DFT results

tetragonal LiYF4 [I41/a, tetragonal] by r2SCAN => volume per atom 11.9 Å^3/atom; vs measured: volume = 11.93 Å³/atom (diffraction)
hexagonal Na2O2 [P-62m, hexagonal] by r²SCAN+rVV10 => volume per atom 12.0 Å^3/atom; vs measured: volume = 12.40 Å³/atom (diffraction)
monoclinic NiWO4 [P2/c, monoclinic] by r²SCAN+rVV10, with HSE06's ε∞ => ε(0) 14.7; vs measured: static permittivity = 17.4 (298 K, epsilon11 component, 5-500 kHz)
orthorhombic IrSe2 [Pnma, orthorhombic] by LDA => volume per atom 19.0 Å^3/atom; vs measured: volume = 19.35 Å³/atom (diffraction)
tetragonal Mn7SiO12 [I41/acd, tetragonal] by PBE => isotropic shear modulus 67.0 GPa, isotropic modulus of elasticity E 177 GPa, effective isotropic Poisson ratio 0.321, stiffness matrix element C11 238 GPa, stiffness matrix element C12 120 GPa, stiffness matrix element C13 124 GPa
rock-salt RbF [Fm-3m, cubic], r2SCAN-D4 optimized structure by r2SCAN (remark: of the electrons alone, at long wavelengths) => index of refraction 1.43, birefringence δ 0.000; vs measured: refractive index = 1.398 (at 589.3 nm, immersion method)
orthorhombic CuTe by RPBE (remark: it relaxed far from the starting structure) => formation energy per atom -0.08 eV/atom; vs measured: formation enthalpy = -6 kcal/mol (298 K)
half-Heusler TiNiSn [F-43m] by LAK => bulk modulus B0 127 GPa; vs measured: bulk modulus = 124.9 GPa
pyrochlore AgSbO3 by BEEF-vdW => volume per atom 14.4 Å^3/atom; vs measured: volume = 13.44 Å³/atom (298 K, diffraction)
melilite-type Sr2CdGe2OS6 by HSE06 => cell length a 9.685 angstrom, unit-cell edge length c 6.251 angstrom; vs measured: a = 9.608 Å (single crystal, 296 K, single-crystal X-ray diffraction)
rock-salt VO [Fm-3m, cubic] by HSE06 => formation energy per atom -2.48 eV/atom; vs measured: formation enthalpy = -432 kJ/mol (298 K)
chalcopyrite CuInTe2 by optB86b-vdW => cell length a 6.244 angstrom, unit-cell edge length c 12.535 angstrom; vs measured: a = 6.184, c = 12.371 Å (X-ray diffraction)